1. cubic perovskite BaMoO3 in Pm-3m, no. 221, uniaxially strained by +0.5% along [001]: r²SCAN (remark: without LO-TO splitting) top zone-centre optical mode 535 cm-1
2. Hf2NbAg in P4/mmm: rev-vdW-DF2 N(E) within ~0.2 eV of E_F 0.976 states/eV per atom, average v_F 3.688 10⁵ m/s
3. WTaCu2 in P-6m2: GGA-PBEsol basal-plane resistivity scaling figure of merit (ρ_0λ) 6.484 10⁻¹⁶ Ω m², ρλ figure of merit for c-axis transport 13.56 10⁻¹⁶ Ω m²
4. HfZr2TiN2 in Amm2, no. 38: HSE N(E) within ~0.4 eV of E_F 0.361 states/eV per atom
5. Mg2Zn3O5 in I-4m2, no. 119, (001) biaxial strain, ε = -1%: rigid-ion Morse (force field) cell volume per atom 12 Å³ per atom
6. Cd2Ga2O5 in R3m, no. 160: HSE12 calculated E_g^dir 1.944 eV
7. MoSiC2 in R3m, no. 160: PBEsol+DMFT maximum long-time d-shell magnetic moment in the paramagnetic phase 0.168 Bohr magnetons, largest instantaneous d-shell magnetic moment 1.750 Bohr magnetons, quasi-particle mass in units of the bare band mass 1.153
8. RbBaBO3 in C2/m, no. 12: DD-r²SCANH+SOC calculated band-gap energy 6.6 eV
9. LaTaSi in P4/nmm, no. 129: PET-OMAD-S (machine-learned potential) cell volume per atom 23 Å³ per atom
10. In2Si2O7 in C2/m, +2% uniaxial strain along [001], other dimensions held: SOGGA (remark: without LO-TO splitting) top zone-centre optical mode 1112 cm-1 [experiment: unstrained In2Si2O7 (C2/m): highest zone-centre phonon = 1175 cm⁻¹ (infrared spectroscopy)]
11. Y4Si3GeO14 in Pm, no. 6: r²SCAN average high-frequency dielectric constant 3.164, n_∞ (orientational average) 1.779
12. Hf8Al3Pb in P422: r²SCAN N(E) within ~0.4 eV of E_F 0.830 states/eV per atom, maximum zone-centre vibrational frequency of the computational cell 384.2 cm-1, ΔH_mix relative to Hf2Pb (I4/mcm) and Hf2Al (I4/mcm) -24.02 meV/atom
13. ZrPt2Zn in Fm-3m, no. 225: LDA N(E) within ~0.2 eV of E_F 0.490 states/eV per atom, average v_F 6.784 10⁵ m/s
14. ScTi in P-3m1, 4 + 4 superlattice: SevenNet-l3i5 (machine-learned potential) cell volume per atom 21 Å³ per atom
15. Y2RuCo3 in R-3m: HISS (remark: without LO-TO splitting) top zone-centre optical mode 272 cm-1
16. Ti2WAl5 in Pmm2, no. 25: r²SCAN+rVV10 cell volume per atom 15 Å³ per atom
17. Zr3Ti2Zn in P4/mmm: HSE formation enthalpy 0.0 eV/atom
18. ScAl4Sb5 in I-4: GGA-PBEsol directional harmonic mean hole mass ⟨1/m_h*⟩⁻¹ 0.444 mₑ, Voigt–Reuss–Hill shear modulus 16.37 GPa, polycrystalline Young's modulus (Hill) 44.35 GPa, stiffness matrix element C11 67.52 GPa, stiffness matrix element C12 39.98 GPa
19. Ti3W2Zn in Cmmm, no. 65: r²SCAN formation enthalpy 0.0 eV/atom
20. WMoRu4Rh2 in Amm2, no. 38: r²SCAN room-temperature resistivity 15 micro-ohm cm
21. Ga7P2As3Sb2 in R3m, no. 160: PET-OMAD-S+D3(BJ) (machine-learned potential) formation enthalpy -0.2 eV/atom
22. FeCo4 in R-3m, on the lattice of IrCo4: PBEsol+DMFT maximum long-time d-shell magnetic moment in the paramagnetic phase 2.121 Bohr magnetons, largest instantaneous d-shell magnetic moment 2.558 Bohr magnetons
23. HfAs2O6F2 in P-3m1, no. 164: rVV10 calculated band-gap energy 3.3 eV
24. Ta2WMoAs4 in Amm2, no. 38: GGA-PBEsol cell volume per atom 16 Å³ per atom